Simulation summary

Compound	Space group	Theory	Result	lab value
hauerite (MnS2)	Pa-3	PBE+D3	isotropic shear modulus 111 GPa; aggregate Young's modulus 268 GPa; orientation-averaged Poisson's ratio 0.208; C11 377 GPa; C12 40.8 GPa; C13 40.8 GPa	-
pyrite FeS2	Pa-3	DFT (r2SCAN)	isotropic shear modulus 145 GPa; aggregate Young's modulus 332 GPa; orientation-averaged Poisson's ratio 0.145; C11 407 GPa; C12 29.8 GPa; C13 29.8 GPa	shear modulus = 125.7 GPa (pyrite, 298 K, isotropic average), Young's modulus = 299.9 GPa (pyrite), Poisson's ratio = 0.16 (pyrite, isotropic mean value for mineral), C11 = 381.8 GPa (pyrite, single crystal, 298 K), C12 = 32 GPa (single crystal, x-ray thermal diffuse scattering)
calcite CaCO3	R-3c, #167	DFT (r2SCAN)	isotropic shear modulus 33.7 GPa; aggregate Young's modulus 89.1 GPa; orientation-averaged Poisson's ratio 0.322; C12 65.6 GPa; C13 60.6 GPa; C33 89.7 GPa	shear modulus = 32.28 GPa (calcite, 298 K, Hill average from measured single-crystal stiffnesses, ultrasonic pulse), Young's modulus = 84 GPa (calcite, polycrystal, quasi-isotropic average), Poisson's ratio = 0.32 (calcite, isotropic polycrystal average), C12 = 55.4 GPa (calcite, single crystal, 298 K), C13 = 53.4 GPa (calcite, single crystal, 298 K), C33 = 85.2 GPa (calcite)
wakefieldite (CeVO4)	-	revPBE+D3	isotropic shear modulus 39.2 GPa; aggregate Young's modulus 105 GPa; orientation-averaged Poisson's ratio 0.334; C11 194 GPa; C12 24.2 GPa; C13 67.3 GPa	-
AlB2-type VB2	P6/mmm	DFT (r2SCAN)	isotropic shear modulus 256 GPa; aggregate Young's modulus 597 GPa; orientation-averaged Poisson's ratio 0.164; C11 719 GPa; C12 123 GPa; C13 125 GPa	Young's modulus = 510 GPa
K	Im-3m	DFT-PBE	isotropic shear modulus 1.24 GPa; aggregate Young's modulus 3.33 GPa; orientation-averaged Poisson's ratio 0.346; C11 4.1 GPa; C12 3.4 GPa; C13 3.4 GPa	shear modulus = 1.3 GPa (bcc), Young's modulus = 3.6 GPa (bcc), Poisson's ratio = 0.352, C11 = 4.16 GPa (6 K), C12 = 3.18 GPa (single crystal, 298 K)
cubic BAs	F-43m	RPBE	isotropic shear modulus 123 GPa; aggregate Young's modulus 277 GPa; orientation-averaged Poisson's ratio 0.130; C11 258 GPa; C12 58.2 GPa; C13 58.2 GPa	shear modulus = 128 GPa (zinc blende, single crystal, from measured elastic constants), Young's modulus = 388 GPa (cubic, single crystal), Poisson's ratio = 0.22 (cubic), C11 = 291 GPa (single crystal, 295 K, picosecond interferometry), C12 = 79.5 GPa (zinc blende, single crystal, from C11 and literature bulk modulus)
CdSb	Pbca	PBE+D3	isotropic shear modulus 18.3 GPa; aggregate Young's modulus 48.5 GPa; orientation-averaged Poisson's ratio 0.326; C11 67.0 GPa; C12 36.3 GPa; C13 30.2 GPa	-
B6O	R-3m, #166	r²SCANh	isotropic shear modulus 224 GPa; aggregate Young's modulus 513 GPa; orientation-averaged Poisson's ratio 0.145; C11 628 GPa; C12 129 GPa; C13 48.3 GPa	shear modulus = 206 GPa (polycrystal), Young's modulus = 459 GPa (ceramic, 298 K, with <1% B2O3, extrapolated to zero porosity)
rhombohedral Sb	R-3m	PBE+D3	isotropic shear modulus 32.2 GPa; aggregate Young's modulus 78.4 GPa; orientation-averaged Poisson's ratio 0.215; C11 106 GPa; C12 24.1 GPa; C13 28.4 GPa	shear modulus = 20 GPa (trigonal), Young's modulus = 78 GPa (293 K), Poisson's ratio = 0.25 (α-As type), C11 = 101 GPa (trigonal, single crystal, 298 K), C12 = 30.9 GPa (295 K, quoted from Pace et al.), C13 = 27.6 GPa (α-As type)
diaspore (AlO(OH))	Pnma	hybrid DFT (HSE06)	isotropic shear modulus 121 GPa; aggregate Young's modulus 287 GPa; orientation-averaged Poisson's ratio 0.192; C11 336 GPa; C12 97.2 GPa; C13 70.5 GPa	shear modulus = 117.2 GPa (by Brillouin spectroscopy, on a single crystal)
MnB4	P21/c	r²SCAN0	isotropic shear modulus 286 GPa; aggregate Young's modulus 645 GPa; orientation-averaged Poisson's ratio 0.126; C11 593 GPa; C12 77.0 GPa; C13 97.7 GPa	-